How well do first-principles methods describe GaI2 (R3c)?

### Volume
| source | value | notes |
|---|---|---|
| lab | 39.97 Å³/atom | diffraction |
| r²SCAN+rVV10 | 38.51 Å³/atom | calculated |